DFT results

formula, symmetry, method, result, experiment
ZnBeTe2, "P-4m2, No. 115", HSE06, calculated smallest direct gap 2.82 eV; calculated band gap in the presence of spin-orbit coupling 2.26 eV, -
CuHg2AlTe4, Pmn21, HSE06, calculated smallest direct gap 0.95 eV, -
In2Ge2O7, P21/c, HSE06, calculated smallest direct gap 3.77 eV, In2Ge2O7 (C2/m): band gap = 4.43 eV
ilmenite-type silver antimonate, -, HSE06, calculated smallest direct gap 1.85 eV, "AgSbO3 (Fd-3m): band gap = 2.3 eV (powder, spectroscopic ellipsometry)"
NaZn2InTe4, "I-4, No. 82", HSEsol, calculated smallest direct gap 1.51 eV; calculated band gap in the presence of spin-orbit coupling 1.22 eV; ρ 5.06 g/cm^3; formation energy with respect to competing phases 53 meV per atom, -
calcium tungstate, "I41/a, No. 88", HSE06, calculated smallest direct gap 5.83 eV; calculated band gap in the presence of spin-orbit coupling 5.79 eV; ρ 6.05 g/cm^3; formation energy with respect to competing phases -115 meV per atom, "density = 6.1 g/cm³ (scheelite, specific gravity)"
BaLu2O4, "Cmcm, No. 63", HSE06, calculated smallest direct gap 4.43 eV; calculated band gap in the presence of spin-orbit coupling 4.36 eV, -
Cu4HfTe4, "P-43m, No. 215", HSE06, calculated smallest direct gap 2.33 eV; calculated band gap in the presence of spin-orbit coupling 2.05 eV, -
ilmenite-type TlSbO3, -, HSE06+D3, calculated smallest direct gap 3.60 eV; calculated band gap in the presence of spin-orbit coupling 3.27 eV; ρ 7.28 g/cm^3; formation energy with respect to competing phases -86 meV per atom, -
Ba3P4, Fdd2, HSE06, calculated smallest direct gap 1.09 eV, -
TlYSe4, "P4/nbm, No. 125", HSE06, calculated smallest direct gap 2.17 eV; calculated band gap in the presence of spin-orbit coupling 1.04 eV, -
Sr2MgGe2O7, P-421m, HSE06, calculated smallest direct gap 5.60 eV; calculated band gap in the presence of spin-orbit coupling 5.50 eV; ρ 4.24 g/cm^3; formation energy with respect to competing phases -18 meV per atom, -
rock-salt lead selenide, "Fm-3m, No. 225", HSE06, calculated smallest direct gap 0.72 eV; calculated band gap in the presence of spin-orbit coupling 0.15 eV, "smallest direct gap = 0.29 eV (rocksalt, 300 K), band gap = 0.27 eV (cubic, 300 K)"
alpha-CdSO4, Pmn21, HSE06, calculated smallest direct gap 5.70 eV, -
In2WO6, "P42/mnm, No. 136", HSE06, calculated smallest direct gap 3.12 eV; calculated band gap in the presence of spin-orbit coupling 3.11 eV; ρ 7.66 g/cm^3; formation energy with respect to competing phases 56 meV per atom, -
Ca3Si2P4, P21/c, HSE06, calculated smallest direct gap 1.49 eV, -
monoclinic bismuth titanate, -, r2SCANh, calculated smallest direct gap 3.77 eV; calculated band gap in the presence of spin-orbit coupling 3.40 eV; ρ 8.00 g/cm^3; formation energy with respect to competing phases -14 meV per atom, "Bi4Ti3O12 (phase not stated): band gap = 3.1 eV, density = 7.85 g/cm³ (298 K, orthorhombic crystals)"
bismuth tungstate, "C2/m, No. 12", HSE06, calculated smallest direct gap 3.40 eV, -
příbramite (copper antimony diselenide), -, HSE06+D3, calculated smallest direct gap 1.47 eV; ρ 6.35 g/cm^3; formation energy with respect to competing phases -17 meV per atom, -
Ba2Zn7F18, "P-1, No. 2", HSE06, calculated smallest direct gap 6.78 eV; calculated band gap in the presence of spin-orbit coupling 6.74 eV, -
CsNiFeF6, "Imma, No. 74", r2SCAN+U, calculated smallest direct gap 2.40 eV, -
molybdenum trifluoride, "R-3c, No. 167", HSE06, calculated smallest direct gap 4.11 eV; calculated band gap in the presence of spin-orbit coupling 3.90 eV, -
TiTaO4, "I41md, No. 109", r2SCAN+U, calculated smallest direct gap 1.27 eV, -
KSrPO4, Pnma, HSE06, calculated smallest direct gap 7.23 eV, -